Computed values

crystal & space group & case & theory & remark & result & observed \\
\hline
Cd1 Hg1 Mg4 Te6 & P1, no. 1 & - & PBEsol & - & cell volume per atom 33.7 Å^3/atom & - \\
Cu3 La3 Sb4 & I$\bar{4}$3d, no. 220 & - & r2SCAN & - & median photon energy of the optical transitions 2.409 eV & - \\
As5 Ce1 & P2$_1$/m, no. 11 & at 3 GPa & HISS & - & magnetic moment 0.17 μB/atom & - \\
Pt6 Ta7 & R$\bar{3}$m, no. 166 & - & EAM (force field) & - & cell volume per atom 17.3 Å^3/atom & - \\
ordered Mg$_{0.25}$Zn$_{0.75}$Se$_{0.75}$Te$_{0.25}$ & Amm2, no. 38 & - & r2SCAN-L & - & E$_f$ -0.86 eV atom⁻¹ & - \\
D019 MoCo3 & P63/mmc & -0.5% biaxial strain in the (0001) plane & PBEsol & - & cell volume per atom 11.0 Å^3/atom & unstrained MoCo3 (P63/mmc): volume 11.69 Å³/atom (diffraction) \\
S4 Se1 Te1 Zn6 & P3m1, no. 156 & - & PBEsol & - & E$_f$ -0.69 eV atom⁻¹ & - \\
Ir3AgCu2 & P3m1 & - & mBEEF & - & N(E) within ~0.2 eV of E$_F$ 0.814 states/eV per atom & - \\
BaHfSb2O8 & C2/m & - & MACE-MPA-0+D3(BJ) (machine-learned potential) & - & cell volume per atom 17.2 Å^3/atom & - \\
Cr1 Mo1 N4 V2 & P3m1, no. 156 & P3m1 order with 4% unlike pairs & SevenNet-l3i5 (machine-learned potential) & - & Debye temperature from elastic constants 684.5 K & - \\
ordered SnPbSe$_{0.5}$Te$_{1.5}$ & P3m1, no. 156 & - & HSE06 & - & computed bandgap 0.49 eV & - \\
As3 Au1 Ca2 Cu4 & P$\bar{4}$m2, no. 115 & - & LAK & - & N(E) within ~0.2 eV of E$_F$ 0.281 states/eV per atom & - \\
ZrSi3C2Ge2 & P-4m2 & - & PET-MAD-S 1.6 (machine-learned potential) & - & E$_f$ -0.03 eV atom⁻¹ & - \\
Cd1 Hg2 S2 Se1 & C2, no. 5 & - & r2SCAN+rVV10 & - & cell volume per atom 24.3 Å^3/atom & - \\
Zn5NiSe8 & F-43m & - & r2SCAN & - & computed bandgap 0.00 eV & - \\
Co1 Ni1 & Pm$\bar{3}$m, no. 221 & - & optB86b-vdW & - & N(E) within ~0.2 eV of E$_F$ 1.783 states/eV per atom; mean magnitude of the group velocity on the Fermi surface 2.044 10⁵ m/s; spin polarization ratio near the Fermi energy -84.27 %; largest on-site spin moment 1.652 μB; relative energy E$_{rel}$ (reference: P4/nmm structure) 166.1 meV per atom & Co1 Ni1 (Fm-3m): ordered moment 1.8 μB (for Co, neutron diffraction) \\
As1 Br2 Pb4 Sb1 & I$\bar{4}$m2, no. 119 & +4.5% biaxial strain in the (001) plane & WC & - & cell volume per atom 34.1 Å^3/atom & - \\
Ge2 Ir1 Ni1 & P2$_1$/c, no. 14 & -2.25% biaxial strain in the (001) plane & BEEF-vdW & - & N(E) within ~0.4 eV of E$_F$ 0.327 states/eV per atom & - \\
Ag2 Cu2 Pd3 & C2/m, no. 12 & - & PBEsol & - & N(E) within ~0.2 eV of E$_F$ 0.369 states/eV per atom; arithmetic mean of the Voigt and Reuss shear moduli 48.76 GPa; Hill Young's modulus E$_H$ 133.2 GPa; Poisson's ratio (Voigt–Reuss–Hill average) 0.366; speed of sound (longitudinal, polycrystalline) 4.571 km s⁻¹; S-wave velocity of the polycrystalline material 2.104 km s⁻¹ & - \\
Ag4 Au1 Co1 Sn6 & P$\bar{3}$m1, no. 164 & - & MACE-MPA-0 (machine-learned potential) & - & elastic stiffness coefficient c$_{44}$ 22.60 GPa; Poisson's ratio (Voigt–Reuss–Hill average) 0.388; speed of sound (longitudinal, polycrystalline) 3.043 km s⁻¹; S-wave velocity of the polycrystalline material 1.300 km s⁻¹; Debye temperature from elastic constants 154.6 K & - \\
Ir1 Ni1 Sr1 & Imma, no. 74 & - & r2SCAN & - & N(E) within ~0.2 eV of E$_F$ 0.681 states/eV per atom; arithmetic mean of the Voigt and Reuss shear moduli 49.69 GPa; Hill Young's modulus E$_H$ 131.2 GPa; Poisson's ratio (Voigt–Reuss–Hill average) 0.321; speed of sound (longitudinal, polycrystalline) 4.229 km s⁻¹; S-wave velocity of the polycrystalline material 2.173 km s⁻¹ & - \\
Nb6FePd & Pm-3 & - & LDA & - & cell volume per atom 16.0 Å^3/atom & - \\
Nb3MoN3 & Immm & - & SevenNet-l3i5 (machine-learned potential) & - & cell volume per atom 11.8 Å^3/atom & - \\
Au1 Ga1 S1 Te1 & P3m1, no. 156 & on the lattice of InGaSTe & HSE06+D3(BJ) & - & N(E) within ~0.2 eV of E$_F$ 0.282 states/eV per atom & - \\
Co1 Ir4 Zn1 & P4/mmm, no. 123 & - & PET-OMat-S (machine-learned potential) & - & K$_0$ 241 GPa & - \\
ordered Na$_{0.8}$K$_{0.2}$I & R$\bar{3}$m, no. 166 & - & HSE06 & - & computed direct gap E$_g$,dir 4.624 eV & - \\
Al2 C2 Cr3 Mo1 & P3m1, no. 156 & - & PET-OMat-S (machine-learned potential) & - & arithmetic mean of the Voigt and Reuss shear moduli 110.5 GPa; Hill Young's modulus E$_H$ 272.8 GPa; elastic stiffness coefficient c$_{11}$ 311.2 GPa; elastic stiffness coefficient c$_{12}$ 71.60 GPa; elastic stiffness coefficient c$_{13}$ 118.0 GPa; elastic stiffness coefficient c$_{33}$ 309.3 GPa & - \\
Ce2 Cl2 Ge1 & P$\bar{3}$m1, no. 164 & at 6 GPa & HSE06+D3(BJ) & doubtful & computed bandgap 0.48 eV & - \\
V5Au7 & C2/m & - & TM & doubtful & N(E) within ~0.4 eV of E$_F$ 0.985 states/eV per atom; spin polarization ratio near the Fermi energy 12.05 %; largest on-site spin moment 1.778 μB & - \\
beta2-UNa2F6 & - & - & PBEsol+U & - & magnetic moment 0.22 μB/atom & - \\
Ag3POS3 & Cm & - & r2SCAN & - & E$_f$ -0.52 eV atom⁻¹ & - \\
Co1 Pd2 & Immm, no. 71 & - & MEAM (force field) & - & lowest zone-centre optic mode frequency (negative when imaginary) 153.7 1/cm & - \\